formula  space group  case  functional  result  experimental value
NiAgCu12Ge2  Imm2  -1.2% biaxial strain in the (001) plane  PET-OMat-S (machine-learned potential)  volume per atom 12.5 Å3/atom  -
CuVAl  I4mm  -  optB88-vdW  calculated bandgap 0.00 eV  -
Ti3MoSi2  P-3m1  -  r²SCAN  average DOS within approximately ±0.2 eV of the Fermi level 0.645 states/eV per atom  -
TaTi3V6W2  #166  R-3m order with 12% unlike pairs  r²SCAN  average DOS within approximately ±0.4 eV of the Fermi level 1.510 states/eV per atom; relative energy E_rel (reference: R3m ordering) 0.623 meV/atom  -
BiNbTi  #129  -  HISS  volume per atom 19.2 Å3/atom  -
S3Sn2Te3Zr  #156  +1.6% uniaxial strain along [11-20], other dimensions held  r²SCAN+rVV10  average DOS within approximately ±0.2 eV of the Fermi level 0.191 states/eV per atom; strain energy 1.867 meV/atom; σ_uniaxial (tensile > 0) 1.400 GPa  -
Al5Ru3Ti  #44  -  PBEsol  average DOS within approximately ±0.2 eV of the Fermi level 0.438 states/eV per atom  -
Cl2O2Se  #43  at 8 GPa  HSE06+D3  volume per atom 17.1 Å3/atom  -
Mo3Pd  #223  on the lattice of Nb3Pd  TM  calculated bandgap 0.00 eV  -
HfRuSi  P-62m  -  PET-MAD-S 1.6 (machine-learned potential)  E_form -0.99 eV atom⁻¹  -
CuFSeSr  #129  +0.75% biaxial strain in the (001) plane  RS-DDH  calculated bandgap 2.58 eV  CuFSeSr (P4/nmm): optical gap 2.8 eV (at an unstated temperature, by optical transmission, on a film)
Ir3Rh2  #139  -  PBEsol  volume per atom 13.8 Å3/atom  -
LaSe4V  #88  -  revPBE0  calculated bandgap 1.87 eV  -
B3Mo  #166  -  LDA  average DOS within approximately ±0.2 eV of the Fermi level 0.112 states/eV per atom  -
SV  #62  -  PBEsol+DMFT  maximum long-time d-shell magnetic moment in the paramagnetic phase 0.461 μ_B; instantaneous d-shell moment (maximum over sites) 1.905 μ_B; quasiparticle mass renormalization 1.547  -
Al2Ga5Sb7  #119  -1.2% uniaxial strain along [001]  r²SCAN  volume per atom 28.9 Å3/atom  -